Computed values

GGA-PBEsol gives Sr2TiSnO6 (I4/m) (at 2.5 GPa) a lattice parameter a of 5.546 angstrom, a cell length c of 7.990 angstrom, a volumetric mass density of 5.916 g/cm3, an average nearest-neighbour interatomic distance of 2.079 angstrom and an average Ti-site bond length (6 nearest neighbors) of 1.945 angstrom.
RPBE gives rock salt YSb (Fm-3m, #225) a ν_VRH of 0.252, a longitudinal wave speed cL in a polycrystal of 4.213 km/s, a polycrystalline transverse sound velocity of 2.424 km/s and a θD^el of 256.2 K.
LDA predicts that orthorhombic AsNbO4 (Cmmm, #65) has an orientationally averaged effective hole mass (harmonic average) of 1.667 m₀.
r²SCAN predicts that cubic Ag (Fm-3m, #225) has an incompressibility of 103 GPa. When Ag (Fm-3m) is measured, the bulk modulus is 100 GPa (approximate value).
GGA-PBEsol gives Si2N2O (Cmc21) a volumetric mass density of 2.775 g/cm3, an average nearest-neighbour interatomic distance of 1.670 angstrom, a lattice parameter a of 8.925 angstrom, a unit cell dimension b of 5.520 angstrom, a cell length c of 4.867 angstrom and an average N-site bond length (3 nearest neighbors) of 1.731 angstrom. In experiments on it, the density is 2.84 g/cm³ (sinoite, calculated density) and a = 8.891, b = 5.478, c = 4.83 Å (diffraction, on the paper's own axes).
GGA-PBE predicts that NiCu (P-6m2) (remark: doubtful: it includes the strain energy of another functional's geometry) has a formation energy of 0.05 eV per atom.
PET-MAD-S 1.6 (machine-learned potential) gives triclinic SiO2 (P1, #1) (biaxially strained by -0.5% in the (001) plane) an atomic volume of 16.9 Å^3/atom. When unstrained SiO2 (P1) is measured, the volume is 14.74 Å³/atom (diffraction).
optB88-vdW predicts that trigonal ordered W0.5Mo0.5N (P-3m1, #164) (remark: without LO-TO splitting) has a highest-frequency Γ mode without LO–TO splitting of 594 cm-1.
GGA-PBEsol predicts that tetragonal ThOSe (P4/nmm, #129) (fixed ThOTe cell) (remark: without LO-TO splitting) has a highest-frequency Γ mode without LO–TO splitting of 414 cm-1.
GGA-PBE predicts that Na2Ge2Br3I3 (Pmmm) (at 1.5 GPa) has a calculated band gap of 0.00 eV.
RPBE gives tetragonal LiSrGaP2 (I-4m2, #119) an electron effective mass m* of 0.15 m₀.
GGA-PBE gives trigonal Cd3Hg3Be5ZnS12 (P31m, #157) (biaxially strained by -3% in the (0001) plane) an electron effective mass m* of 0.15 m₀.
PBE+U gives Rb2Sb2Fe2O7 (P-3m1) a lattice parameter a of 5.972 angstrom and a cell length c of 8.706 angstrom.
GGA-PBEsol gives cubic Ba2AgO6I (Fm-3m, #225) an atomic volume of 14.9 Å^3/atom.
r²SCAN gives orthorhombic LiSbSe2 (Pmmn, #59) an atomic volume of 23.4 Å^3/atom.
rev-vdW-DF2 gives InBNP (P3m1) an atomic volume of 13.8 Å^3/atom.
SevenNet-l3i5 (machine-learned potential) gives Sn3SiC4 (P-43m) a lowest optical phonon frequency at Γ (imaginary shown as negative) of 130.3 cm-1.
GGA-PBEsol predicts that orthorhombic PbBi2TiO6 (Pmm2, #25) (remark: doubtful) has an orientationally averaged effective hole mass (harmonic average) of 1.103 m₀.
GGA-PBE gives D022 NbAl3 a DOS near EF (about ±0.2 eV) of 0.136 states/eV per atom.
r²SCAN gives orthorhombic ordered Ba0.5Sr0.5Hf0.5Zr0.5O3 (Pmmm, #47) (+1% axial strain along [001] at fixed cross-section) (remark: doubtful) an orientationally averaged effective hole mass (harmonic average) of 1.303 m₀.
GGA-PBE predicts that NaAg3H4 (Pmmm) has an atomic volume of 11.3 Å^3/atom.
WC predicts that Ca7La (P-6m2) has an atomic volume of 39.0 Å^3/atom.
PW91 gives orthorhombic RuNbO4 (Cmmm, #65) an atomic volume of 11.5 Å^3/atom.
MACE-MPA-0 (machine-learned potential) predicts that orthorhombic ordered Ba0.5Sr0.5ZrO3 (Imm2, #44) has a lowest optical phonon frequency at Γ (imaginary shown as negative) of -35.55 cm-1.